Simulation summary

crystal & space group & system & theory & remark & result & experiment \\
\hline
monoclinic C$_{14}$H$_{8}$S$_{2}$ & P2$_{1}$/c & - & r2SCAN+D3(BJ) & - & G$_{VRH}$ 4.90 GPa; polycrystalline Young's modulus (Hill) 12.91 GPa; Poisson's ratio (Hill) 0.318 & - \\
tetragonal Al$_{4}$InAs$_{4}$Sb & I$\bar{4}$m2 & +2.4% biaxial strain in (001), no Poisson relaxation & HSE06 hybrid DFT & - & avg. NN distance r$_{NN}$ 2.550 Å; minimum first-shell coordination distance d$_{min}$ of In 2.656 Å; longest In bond length in the first coordination shell 2.656 Å & - \\
rhombohedral IrTe$_{6}$Br$_{3}$ & R$\bar{3}$c & under uniaxial strain of -0.75% in the [0001] direction & rev-vdW-DF2 & - & theoretical bandgap 0.98 eV & - \\
monoclinic GaNiLa$_{2}$O$_{6}$ & C2/m & FM & r2SCAN meta-GGA & - & cell parameter a 9.485 Å; unit-cell edge length b 5.396 Å; c-axis lattice parameter 5.477 Å; density ρ 7.164 g cm⁻³; avg. NN distance r$_{NN}$ 2.006 Å; lattice angle β of the conventional cell 123.9 ° & - \\
tetragonal Cu$_{2}$PtMn & P4/mmm & - & DFT (PBEsol) & - & K$_{0}$ 181 GPa & - \\
OsN3O3Br & P63mc & - & HISS & - & theoretical bandgap 2.45 eV & - \\
HfTi5Ga4 & P4/m & - & r2SCAN meta-GGA & - & formation energy -0.46 eV/atom & - \\
monoclinic AgNiCo$_{3}$Nb & Cc & - & DFT (PBEsol) & - & density ρ 9.904 g cm⁻³; avg. NN distance r$_{NN}$ 2.467 Å; cell parameter a 8.114 Å; unit-cell edge length b 4.716 Å; c-axis lattice parameter 8.130 Å; lattice angle β of the conventional cell 109.9 ° & - \\
brannerite-type zinc metavanadate & - & - & WC & - & theoretical bandgap 2.19 eV & band gap 2.09 eV (powder, diffuse reflectance) \\
trigonal Sn$_{2}$Co$_{4}$Mo$_{3}$ & P$\bar{3}$m1 & - & PBEsol+DMFT & - & largest local d moment surviving at long times in the paramagnet 0.812 μ_B; largest instantaneous d-electron local moment 1.813 μ_B; quasiparticle mass renormalisation 1.950 & - \\
LaMnOTe2 & C2/m & - & DFT (PBEsol) & - & formation energy -1.55 eV/atom & - \\
6R-tantalum diselenide & - & pressurized to 4.5 GPa & HSE06+D3(BJ) & - & theoretical bandgap 0.00 eV & TaSe2 (P63/mmc) at ambient pressure: band gap 0 eV (a metal, no gap) \\
rhombohedral GaPd$_{2}$Ba & R$\bar{3}$m & under biaxial strain of -1.5% in the (0001) plane & DFT (PBEsol) & - & D(E) averaged from about 0.2 eV below to about 0.2 eV above E$_{F}$ 0.460 states/eV per atom; Fermi velocity averaged over the Fermi surface 5.029 10⁵ m/s; strain energy per atom 4.543 meV/atom; ⟨σ$_{∥}$⟩ (tension positive) -2.042 GPa & - \\
orthorhombic Ge$_{5}$S$_{3}$Se$_{2}$ & Immm & - & PET-MAD-S 1.6 (machine-learned potential) & - & atomic volume 20.9 Å^3/atom & - \\
monoclinic C$_{6}$N$_{4}$ (tetracyanoethylene) & P2$_{1}$/c & pressurized to 8 GPa & HSE03 & - & theoretical E$_{g}$ (direct) 2.240 eV & - \\
orthorhombic SiSeS & Pccm & - & rev-vdW-DF2 & doubtful: it relaxed to a cell whose proportions differ from the given one's by over 8% & theoretical E$_{g}$ (direct) 2.084 eV & - \\
HfZr2Ti2O10 & R3m & at 15 GPa & r2SCAN meta-GGA & - & ΔV/V$_{0}$ -4.995 % & - \\
orthorhombic CuAlBaS$_{3}$ & Cmcm & - & PET-OMAD-S (machine-learned potential) & - & atomic volume 19.5 Å^3/atom & - \\
tetragonal PtCoTi$_{6}$ & I4/mmm & under biaxial strain of -1% in the (001) plane & DFT (PBEsol) & - & atomic volume 15.0 Å^3/atom & - \\
orthorhombic Co$_{3}$Cr & Pmmm & - & MEAM (force field) & - & atomic volume 11.1 Å^3/atom & - \\
trigonal InTe$_{2}$ & P$\bar{3}$m1 & - & DFT (PBEsol) & - & K$_{0}$ 53 GPa & - \\
hexagonal Ga$_{3}$Ni$_{2}$Ti$_{3}$ & P$\bar{6}$2m & - & MS1 & - & D(E) averaged from about 0.2 eV below to about 0.2 eV above E$_{F}$ 0.669 states/eV per atom & - \\
cubic TlRhRuTi & F$\bar{4}$3m & fixed TiRuRhAl cell & PET-OMat-S (machine-learned potential) & - & G$_{VRH}$ 112.2 GPa; polycrystalline Young's modulus (Hill) 303.5 GPa; stiffness matrix element C11 446.7 GPa; stiffness matrix element C12 291.0 GPa; stiffness matrix element C44 143.3 GPa; Poisson's ratio (Hill) 0.352 & - \\
monoclinic C$_{2}$H$_{4}$N$_{4}$ & P2$_{1}$/c & pressurized to 1.5 GPa & r2SCAN+D3(BJ) & - & ΔV/V$_{0}$ -7.148 % & - \\
cubic Co$_{5}$Hf & F$\bar{4}$3m & - & optB86b-vdW & - & theoretical bandgap 0.00 eV & - \\
trigonal MoW$_{2}$Se$_{4}$Te$_{2}$ & P3m1 & under biaxial strain of +0.75% in the (0001) plane & DFT-LDA & - & theoretical bandgap 0.87 eV & - \\
hexagonal SbF$_{3}$ (antimony trifluoride) & P6$_{3}$/mmc & - & rSCAN & doubtful & orientationally averaged effective hole mass (harmonic average) 1.817 m_0 & - \\
triclinic AlGaSTeSe & P1 & P1 ordered phase, 36% dissimilar pairs & DFT (PBEsol) & - & formation energy -0.60 eV/atom & - \\
orthorhombic Sn$_{5}$Ge$_{2}$Si$_{3}$ & Imm2 & - & r2SCAN meta-GGA & - & D(E) averaged from about 0.2 eV below to about 0.2 eV above E$_{F}$ 0.076 states/eV per atom & - \\
monoclinic MoNb & C2/m & - & PET-OMAD-S (machine-learned potential) & - & atomic volume 16.3 Å^3/atom & - \\
orthorhombic Cd$_{2}$MgSbBi & Cmc2$_{1}$ & - & DFT (PBEsol) & - & elastic-constant Debye temperature T$_{D}$ 108.1 K & - \\
tetragonal ZrK$_{2}$Cl$_{4}$Br$_{2}$ & I4/m & - & r2SCAN meta-GGA & - & formation energy -2.15 eV/atom & - \\